Simulation summary

Calculations on AgAlF6 in C2/m with HSE06 hybrid DFT yield a calculated Eg^dir of 3.55 eV. With HSE06 hybrid DFT, we obtain for CaMg3Te4 in P-3m1 a calculated Eg^dir of 2.31 eV and a bandgap calculated with spin–orbit coupling (SOC) of 2.20 eV. Calculations on Sn2SeS in Cm with HSE06 hybrid DFT yield a calculated Eg^dir of 1.10 eV and a bandgap calculated with spin–orbit coupling (SOC) of 0.92 eV. Calculations on GeS in Pbcn with HSE06 hybrid DFT yield a calculated Eg^dir of 1.63 eV and a bandgap calculated with spin–orbit coupling (SOC) of 1.58 eV. When GeS (Pnma) is measured, the smallest direct gap is 1.6 eV (single crystal, room-temperature absorption) and the band gap is 1.8 eV (300 K). Calculations on SnSO4 in I41/amd with HSE06 hybrid DFT yield a calculated Eg^dir of 5.27 eV, a bandgap calculated with spin–orbit coupling (SOC) of 5.17 eV, a mass density of 4.09 g/cm³ and a formation energy ΔEcp relative to the most competing phases of 90 meV atom⁻¹. Experimentally, SnSO4 (Pnma) has a density of 4.15 g/cm³. With HSE06 hybrid DFT, we obtain for LiCa2ICl3F in P-1 a calculated Eg^dir of 6.14 eV. With HSE06 hybrid DFT, we obtain for Ca5Sn2As6 in Pbam a calculated Eg^dir of 0.58 eV and a bandgap calculated with spin–orbit coupling (SOC) of 0.52 eV. With HSE06 hybrid DFT, we obtain for BiSbF8 in P-1 a calculated Eg^dir of 6.13 eV, a bandgap calculated with spin–orbit coupling (SOC) of 5.54 eV, a mass density of 4.87 g/cm³ and a formation energy ΔEcp relative to the most competing phases of -54 meV atom⁻¹. With HSE06 hybrid DFT, we obtain for Ag2HgSnTeS3 in Cm a calculated Eg^dir of 0.66 eV. Calculations on KZnAs in P6_3/mmc with HSE06 hybrid DFT yield a calculated Eg^dir of 1.16 eV and a bandgap calculated with spin–orbit coupling (SOC) of 1.06 eV. With r2SCAN+rVV10, we obtain for BaZnS2 in Pnma a calculated Eg^dir of 2.18 eV. Calculations on TeO2 in Pbcn with HSE06 hybrid DFT yield a calculated Eg^dir of 3.66 eV. As measured, TeO2 (alpha-TeO2 (paratellurite), P41212) has a smallest direct gap of 3.79 eV (powder, diffuse reflectance spectroscopy). Calculations on Tl2CaCdF6 in P4/mmm with HSE06 hybrid DFT yield a calculated Eg^dir of 4.42 eV. With HSE06 hybrid DFT, we obtain for RbSm2CuS4 in Cmcm (remark: 4f levels left out) a calculated Eg^dir of 1.97 eV and a bandgap calculated with spin–orbit coupling (SOC) of 1.85 eV. With HSE06 hybrid DFT, we obtain for Cs2Li2SeS in Pmma a calculated Eg^dir of 3.46 eV, a bandgap calculated with spin–orbit coupling (SOC) of 3.38 eV, a mass density of 3.89 g/cm³ and a formation energy ΔEcp relative to the most competing phases of 34 meV atom⁻¹. With HSE06 hybrid DFT, we obtain for Er2Pd2O7 in Fd-3m (remark: 4f levels left out) a calculated Eg^dir of 3.00 eV and a bandgap calculated with spin–orbit coupling (SOC) of 2.72 eV. With r2SCAN+U+rVV10, we obtain for CsNi2SiAsO7 in R-3 a calculated Eg^dir of 1.12 eV. Calculations on BaSrMg4N4 in P-3m1 with HSE06 hybrid DFT yield a calculated Eg^dir of 2.17 eV and a bandgap calculated with spin–orbit coupling (SOC) of 1.95 eV. With HSE06 hybrid DFT, we obtain for Li10Mg9Ta4O24 in P1 a calculated Eg^dir of 5.97 eV. Calculations on Rb2SnNb4B8O24 in P1 with r2SCAN meta-GGA yield a calculated Eg^dir of 4.00 eV. With HSE06 hybrid DFT, we obtain for Ruddlesden-Popper SrLa2Al2O7 a calculated Eg^dir of 4.68 eV and a bandgap calculated with spin–orbit coupling (SOC) of 4.38 eV. With HSE06 hybrid DFT, we obtain for GeSi7 in I-42m a calculated Eg^dir of 1.24 eV and a bandgap calculated with spin–orbit coupling (SOC) of 1.03 eV. With HSE06 hybrid DFT, we obtain for NaAg2Mg2Ga3S8 in P-4 a calculated Eg^dir of 2.99 eV, a bandgap calculated with spin–orbit coupling (SOC) of 2.94 eV, a mass density of 3.50 g/cm³ and a formation energy ΔEcp relative to the most competing phases of 21 meV atom⁻¹. With HSE06 hybrid DFT, we obtain for PtSnI6 in R-3 a calculated Eg^dir of 0.99 eV. With HSE06 hybrid DFT, we obtain for ZnRe2N4 in P6_3/mmc a calculated Eg^dir of 2.70 eV and a bandgap calculated with spin–orbit coupling (SOC) of 0.96 eV. Calculations on AgBe2AlTe4 in I-4 with HSE06 hybrid DFT yield a calculated Eg^dir of 2.36 eV. With r2SCANh, we obtain for NaSr3GeSe3 in I-43m a calculated Eg^dir of 2.29 eV, a bandgap calculated with spin–orbit coupling (SOC) of 2.12 eV, a mass density of 4.15 g/cm³ and a formation energy ΔEcp relative to the most competing phases of 75 meV atom⁻¹. With HSE06 hybrid DFT, we obtain for WB2S4 in P-6m2 a calculated Eg^dir of 2.75 eV and a bandgap calculated with spin–orbit coupling (SOC) of 2.12 eV. With HSE06 hybrid DFT, we obtain for LiInO2 in P2 a calculated Eg^dir of 3.35 eV and a bandgap calculated with spin–orbit coupling (SOC) of 3.07 eV. In the lab, LiInO2 (tetragonal, I41/amd) shows a band gap of 4.0 eV (powder, UV-vis diffuse reflectance). With HSE06 hybrid DFT, we obtain for LaLuSe3 in Cmcm a calculated Eg^dir of 1.66 eV and a bandgap calculated with spin–orbit coupling (SOC) of 1.05 eV. Calculations on ThHfO4 in P2/c with HSE06 hybrid DFT yield a calculated Eg^dir of 6.47 eV and a bandgap calculated with spin–orbit coupling (SOC) of 6.30 eV. Calculations on CaLu3BiSi3O13 in P-3 with r2SCAN meta-GGA yield a calculated Eg^dir of 4.52 eV.